Q: What does r2SCAN+D3(BJ) give for Hg3Sb2Br2 (space group P-1, triclinic)?
A: The mean atomic volume is 34 Å3/atom.

Q: What does HISS+SOC give for CaLu2SbN (space group P4/mmm, tetragonal)?
A: The D(E) averaged from about 0.2 eV below to about 0.2 eV above E_F is 0.631 states/eV per atom.

Q: What does DFT (PBEsol) give for CsYIn2I6 (space group R3, rhombohedral)?
A: The mean atomic volume is 47 Å3/atom.

Task: estimate the sX-LDA result for YMoN3 (space group Cmcm).
Answer: calculated minimum direct band gap 1.451 eV

Task: estimate the DFT (PBEsol) result for CuSi (space group Immm, orthorhombic) (under an applied pressure of 5 GPa).
Answer: mean atomic volume 13 Å3/atom

Q: What does rVV10 give for NO2 (space group Im-3, cubic) (under an applied pressure of 4 GPa)?
A: The lowest zone-centre optic mode frequency (negative when imaginary) is 89.01 cm^-1.

Q: What does PET-MAD-S 1.6 (machine-learned potential) give for In3PAs2 (space group I-4m2)?
A: The bulk elastic modulus is 59 GPa.

Q: What does DFT-LDA give for Cd2InPN4 (space group Pmn21, orthorhombic) (remark: doubtful: it includes the strain energy of another functional's geometry)?
A: The E_f is -0.3 eV per atom.

Task: estimate the r2SCAN meta-GGA result for CuSnP2 (space group I-42d, tetragonal).
Answer: D_calc 4.815 g cm⁻³, mean nearest-neighbour distance 2.331 Å, unit cell dimension a 5.505 Å, length of lattice vector c 11.11 Å and mean Sn-site bond distance (CN = 4) 2.535 Å

Task: estimate the r2SCAN meta-GGA result for YCd2PO6 (space group R-3).
Answer: E_f -2.2 eV per atom

Q: What does WC give for B2 TiCu (remark: doubtful: a missing or small moment may come from starting with too little spin, or none)?
A: The D(E) averaged from about 0.2 eV below to about 0.2 eV above E_F is 1.888 states/eV per atom and the Fermi-surface average of v_F is 1.960 10⁵ m/s.

Task: estimate the DFT (PBEsol) result for Al8NP7 (space group P-4m2) (at 6 GPa) (remark: without LO-TO splitting).
Answer: highest phonon wavenumber at q = 0 (without LO–TO splitting) 593 cm^-1

Q: What does r2SCAN+rVV10 give for trigonal Se (space group P3121, trigonal) (+1.5% [1-100] uniaxial strain, lateral dimensions fixed) (remark: doubtful: it relaxed to a cell whose proportions differ from the given one's by over 8%)?
A: The elastic strain energy is 0.399 meV per atom and the axial stress under uniaxial loading (tensile positive) is 0.309 GPa.

Q: What does DFT (PBEsol) give for ScFeO3 (space group Amm2, orthorhombic) (constrained to the TiFeO3 lattice)?
A: The D(E) averaged from about 0.2 eV below to about 0.2 eV above E_F is 0.482 states/eV per atom, the spin polarisation of the electronic states near the Fermi level is -65.17 % and the largest atomic spin magnetic moment is 3.120 μ_B.
In the lab, unstrained ScFeO3 (R3c) shows an ordered moment of 3.71 μB (for Fe, 5 K, neutron powder diffraction).

Task: estimate the DFT-LDA result for Hf2NbSe2Te4 (space group P3m1, trigonal) (ε_[11-20] = +1%, uniaxial).
Answer: D(E) averaged from about 0.2 eV below to about 0.2 eV above E_F 0.404 states/eV per atom, elastic strain energy 0.782 meV per atom and axial stress under uniaxial loading (tensile positive) 0.964 GPa

Q: What does r2SCAN meta-GGA give for AgInSn (space group Ima2, orthorhombic) (remark: without LO-TO splitting)?
A: The highest phonon wavenumber at q = 0 (without LO–TO splitting) is 157 cm^-1.

Task: estimate the r2SCAN+D3(BJ) result for Se2S (space group C2, monoclinic) (remark: doubtful: it relaxed to a cell whose proportions differ from the given one's by over 8%).
Answer: lowest zone-centre optic mode frequency (negative when imaginary) 109.9 cm^-1

Task: estimate the HSE06 hybrid DFT result for AuPd2Sn (space group P3m1, trigonal) (remark: doubtful: it includes the strain energy of another functional's geometry).
Answer: E_f -0.1 eV per atom

Q: What does rev-vdW-DF2 give for Sb4Se3 (space group R-3m) (-1% uniaxial strain along [1-100])?
A: The elastic strain energy is 0.504 meV per atom and the axial stress under uniaxial loading (tensile positive) is -0.538 GPa.

Task: estimate the revPBE0 result for CaMg2Sb2 (space group P-3m1, trigonal) (ε_[11-20] = +1%, uniaxial).
Answer: calculated minimum direct band gap 2.645 eV

Task: estimate the HSE06 hybrid DFT result for Mg3Zn2O5 (space group I4/mmm) (at 12 GPa).
Answer: calculated electronic band gap 4.4 eV

Task: estimate the SevenNet-0 (machine-learned potential) result for TiNiGe (space group P-6m2, hexagonal).
Answer: mean atomic volume 14 Å3/atom

Task: estimate the r2SCAN meta-GGA result for ordered Sn0.5Ge2.5Nb2 (space group R3m, rhombohedral).
Answer: D_calc 7.321 g cm⁻³, mean nearest-neighbour distance 2.690 Å, unit cell dimension a 4.333 Å, length of lattice vector c 35.72 Å and mean Nb-site bond distance (CN = 4) 2.691 Å

Task: estimate the r2SCAN+D4 result for InGaSSe (space group R3m) (-3% biaxial strain in the (0001) plane).
Answer: mean atomic volume 24 Å3/atom